First-principles data

With GGA-PBEsol, we obtain for CaIrO3-type MgO3Si (at a pressure of 4.5 GPa) a median photon energy of the optical transitions of 13.08 eV.
Calculations on VPdPt (Fddd) with HSE yield a theoretical bandgap energy of 0.00 eV.
With HSE03, we obtain for C2Mg2NbZr3 (No. 156) (ordered P3m1 structure with 17% unlike-atom pairs) an electronic density of states near the Fermi level (within about 0.4 eV) of 0.598 states/eV per atom.
Calculations on ordered Mg0.25Hg0.75S0.5Se0.5 (No. 160) (keeping the MgCd3S2Se2 lattice) with GGA-PBEsol yield a polycrystalline shear modulus in the Voigt-Reuss-Hill approximation of 14.07 GPa, an isotropic Young's modulus in the Voigt–Reuss–Hill (VRH) scheme of 39.11 GPa, an elastic constant C11 of 83.51 GPa, an elastic constant C12 of 49.74 GPa, an elastic constant C13 of 44.74 GPa and an elastic constant C33 of 88.23 GPa.
Calculations on C2F6Hg2O6Se2 (No. 2) (at a pressure of 1.5 GPa) with r2SCAN+D3(BJ) yield a cell volume per atom of 14.2 Å3/atom.
With HSE12s, we obtain for Al5Mo (No. 167) a cell volume per atom of 15.1 Å3/atom. Experimentally, it has a volume of 15.47 Å³/atom (diffraction).
Calculations on RaSb2O6 (P-31m) (-1.5% biaxial strain in the (0001) plane) with MGGAC yield a theoretical smallest direct gap of 4.509 eV.
With PET-OMat-S (machine-learned potential), we obtain for FeMoV6 (No. 123) (under biaxial strain of +0.8% in the (001) plane) an elastic strain energy of 1.725 meV atom⁻¹ and an avg. in-plane stress (+ = tension) of 2.589 GPa.